First-principles data

formula	symmetry	case	expt.	functional	remark	ionization potential [eV]
ZnGeBr6	R3	sheet, 2 layers	-	HSE06@PBE	doubtful: the reference from which the result counts may be unsound	7.8
HfSe2	-	free-standing 2D crystal	-	revPBE	-	5.4
LiO4Br	-	Se_Br in a sheet, 1/4 substitution	-	DFT-PBE	-	8.3
SnGe2(11-20)	P3m1	8.5 Å thick hydrogen-passivated film	-	DFT-r2SCAN	-	4.6
alpha-LiAlO2(11-20)	-	thickness t = 7.0 Å	-	r2SCAN+D4	-	5.9
AlB2N3(100)	Imm2	thickness t = 6.8 Å	-	LAK	-	5.8
MgCdZn3Se5(11-20)	R3m	thickness t = 4.1 Å	-	DFT-PBEsol	-	6.0
β-Si3N4(0001)	P6_3/m	thickness t = 7.3 Å	-	PBE+D3	-	5.9
SnO	Pmn2_1	free-standing 2D crystal, 2-layer-thick film	SnO (P4/nmm): ionisation energy = 4.65 eV (film, p-type, measured in air, photoelectron spectroscopy in air)	PBE+D3(BJ)	-	5.1
stishovite (SiO2)	-	(001) facet, thickness t = 8.0 Å	SiO2 (amorphous): ionisation energy = 9.4 eV	DFT-r2SCAN	-	7.1
In3P2As	Imm2	(010) surface, 19.2 Å film	-	PBE+D3(BJ)	-	5.0
Al2AsSb	P3m1	(11-20) surface, 10.4 Å film	-	DFT-PBEsol	-	5.0
HgMg3S2Te2(11-20)	P3m1	thickness t = 8.6 Å	-	DFT-PBEsol	-	5.5
In2GaAlP4(010)	Cm	thickness t = 10.0 Å	-	DFT-PBEsol	-	5.4
hexagonal-diamond Ge(11-20)	P6_3/mmc	8.0 Å thick hydrogen-passivated film	-	PW91	-	4.7
CuZnO2(110)	Pmma	thickness t = 7.9 Å	-	r2SCAN+D3(BJ)-ATM	-	4.7
antifluorite Li2O(111)	-	thickness t = 8.0 Å	-	DFT-PBEsol	-	4.0
Al2NP(11-20)	P3m1	thickness t = 3.5 Å	-	DFT-PBE	doubtful	5.9
PbCdTe2	R3m	free-standing 2D crystal, layer number N = 1	-	DFT (LDA)	doubtful	5.4
CdSnS2	R3m	sheet, 3 layers	-	revTPSS	doubtful	6.2
alpha-Bi2Se3	-	free-standing 2D crystal, 2-layer-thick film	-	PBE+D3	-	5.6
Mg3SSe2(11-20)	P3m1	thickness t = 4.2 Å	-	HSE06@PBE	-	7.1
3R-WS2	-	free-standing 2D crystal, 2-layer-thick film	WS2 (R3m): ionisation energy = 5.74 eV (film, 1 layer)	vdW-DF-cx	doubtful	5.3
Cd2SSe	P4/mmm	(110) surface, 11.0 Å film	-	PBE+D3	-	5.2